Calculated properties

Compound & Symmetry & Case & experiment & Method & Remark & Result \\
\hline
B2 VRu & Pm-3m & - & - & optB88-vdW & - & density of states within about 0.2 eV of the Fermi level 1.672 states/eV per atom; mean Fermi velocity 2.963 10⁵ m/s \\
CrPtS$_4$ & P2/m & - & - & r²SCAN & - & density of states within about 0.2 eV of the Fermi level 0.383 states/eV per atom; spin polarisation near the Fermi level 21.74 %; largest spin moment on one atom 2.826 μB \\
In$_3$CuSn$_2$ & Immm & using the Ag$_3$CuSn$_2$ cell parameters & - & r²SCAN & - & density of states within about 0.2 eV of the Fermi level 0.373 states/eV per atom \\
SnPbGe$_2$ & P-4m2 & - & - & PW91 & - & density of states within about 0.2 eV of the Fermi level 0.085 states/eV per atom \\
Ta3Ag3Sn2 & P4mm & - & - & DFT-LDA & - & density of states within about 0.2 eV of the Fermi level 0.543 states/eV per atom \\
CoPd & R-3m & P = 1.5 GPa & CoPd (alloy, Fm-3m) at ambient pressure: ordered moment = 2 μB (for Co, neutron diffuse scattering) & r²SCAN & - & density of states within about 0.2 eV of the Fermi level 0.988 states/eV per atom; mean Fermi velocity 3.912 10⁵ m/s; spin polarisation near the Fermi level -74.57 %; largest spin moment on one atom 2.059 μB \\
CsCl-type AgCd & - & - & - & r²SCAN & - & density of states within about 0.2 eV of the Fermi level 0.244 states/eV per atom \\
ordered Sn$_{0.125}$Si$_{0.875}$ & P3m1 & using the GeSi$_7$ cell parameters & - & WC & - & density of states within about 0.2 eV of the Fermi level 0.106 states/eV per atom \\
beta1-NiZn & P4/mmm & +3% uniaxial strain along [100], other dimensions held & - & GGA-PBEsol & - & density of states within about 0.2 eV of the Fermi level 0.316 states/eV per atom; energy relative to the unstrained cell 7.154 meV/atom; uniaxial stress, positive in tension 6.764 GPa \\
LuDyFe$_4$ & F-43m & (001) biaxial strain, ε = +1.2% & - & SCAN & - & density of states within about 0.2 eV of the Fermi level 0.925 states/eV per atom; spin polarisation near the Fermi level -41.70 %; largest spin moment on one atom 5.430 μB \\
InSb (indium monoantimonide) & Immm & (100) biaxial strain, ε = -1.5% & - & GGA-PBEsol & - & density of states within about 0.2 eV of the Fermi level 0.399 states/eV per atom; mean Fermi velocity 12.51 10⁵ m/s; energy relative to the unstrained cell 4.740 meV/atom; mean in-plane stress, positive in tension -1.478 GPa \\
In2AsN & P-4m2 & -1% biaxial strain in the (001) plane & - & vdW-DF & doubtful & density of states within about 0.2 eV of the Fermi level 0.159 states/eV per atom \\
HfTi$_2$V$_2$N$_5$ & R-3m & - & - & GGA-PBEsol & - & density of states within about 0.2 eV of the Fermi level 0.496 states/eV per atom \\
AuNi$_6$Al & P4/mmm & - & - & GGA-PBEsol & - & density of states within about 0.2 eV of the Fermi level 1.154 states/eV per atom; spin polarisation near the Fermi level -46.78 %; largest spin moment on one atom 0.386 μB \\
Ir2Co3Al5 & P-6m2 & - & - & DFT-LDA & - & density of states within about 0.2 eV of the Fermi level 1.057 states/eV per atom; spin polarisation near the Fermi level 7.83 %; largest spin moment on one atom 1.401 μB \\
Nb$_2$W$_2$Mo & I4/mmm & - & - & DFT-LDA & - & density of states within about 0.2 eV of the Fermi level 0.530 states/eV per atom \\
RhCu$_5$Al$_2$ & R-3m & - & - & PBE+SOC & - & density of states within about 0.2 eV of the Fermi level 0.313 states/eV per atom \\
TaSi$_3$C$_2$Ge$_2$ & Cm & - & - & GGA-PBEsol & - & density of states within about 0.2 eV of the Fermi level 0.254 states/eV per atom \\
LaAu$_2$Si$_2$ & I4/mmm & - & - & GGA-PBEsol & - & density of states within about 0.2 eV of the Fermi level 0.280 states/eV per atom \\
TiWAl$_2$ & Pmmm & [001]–[010] shear strain: +6.75% & - & MS2 & - & density of states within about 0.2 eV of the Fermi level 0.495 states/eV per atom; mean Fermi velocity 4.183 10⁵ m/s \\
Fe$_3$Co & Cmmm & +1.5% [001] uniaxial strain & - & LDA (VWN) & - & density of states within about 0.2 eV of the Fermi level 1.191 states/eV per atom; mean Fermi velocity 2.863 10⁵ m/s; spin polarisation near the Fermi level -4.90 %; largest spin moment on one atom 2.241 μB \\
NbO2 & I41/amd & - & - & WC & - & density of states within about 0.2 eV of the Fermi level 0.243 states/eV per atom \\
B1 yttrium monoarsenide & - & P = 4.5 GPa & - & GGA-PBE & - & density of states within about 0.2 eV of the Fermi level 0.114 states/eV per atom \\
TiTaAl6 & P4/mmm & +1% biaxial strain in the (001) plane & - & DFT-LDA & - & density of states within about 0.2 eV of the Fermi level 0.291 states/eV per atom; energy relative to the unstrained cell 3.022 meV/atom; mean in-plane stress, positive in tension 3.064 GPa \\
Li$_2$InSi & P6$_3$/mmc & P = 2 GPa & - & WC & - & density of states within about 0.2 eV of the Fermi level 0.475 states/eV per atom \\
TiMoN$_2$ & Pmm2 & - & - & DFT-LDA & doubtful & density of states within about 0.2 eV of the Fermi level 0.083 states/eV per atom \\
L12 TiPt$_3$ & Pm-3m & - & - & GGA-PBE & doubtful & density of states within about 0.2 eV of the Fermi level 0.388 states/eV per atom; mean Fermi velocity 2.536 10⁵ m/s \\
YSc$_2$N$_3$ & I4/mmm & (110) in-plane biaxial strain of -2.25%, no out-of-plane cell relaxation & - & GGA-PBEsol & - & density of states within about 0.2 eV of the Fermi level 0.031 states/eV per atom; energy relative to the unstrained cell 20.99 meV/atom; mean in-plane stress, positive in tension -12.55 GPa \\
ordered Ta$_{0.5}$Nb$_{0.5}$C & P-6m2 & (0001) biaxial strain, ε = +1.6% & - & r²SCAN & - & density of states within about 0.2 eV of the Fermi level 0.420 states/eV per atom; mean Fermi velocity 6.491 10⁵ m/s; energy relative to the unstrained cell 11.41 meV/atom; mean in-plane stress, positive in tension 8.364 GPa \\
Fe$_5$Ni & P-6m2 & using the Ru$_5$Ni cell parameters & - & GGA-PBE & - & density of states within about 0.2 eV of the Fermi level 1.464 states/eV per atom; spin polarisation near the Fermi level -77.00 %; largest spin moment on one atom 2.766 μB \\
TaCSi & Fdd2 & at 1.5 GPa & - & GGA-PBE & - & density of states within about 0.2 eV of the Fermi level 0.437 states/eV per atom \\
Al2NTe & R-3m & - & - & GGA-PBE & - & density of states within about 0.2 eV of the Fermi level 0.317 states/eV per atom; mean Fermi velocity 7.785 10⁵ m/s \\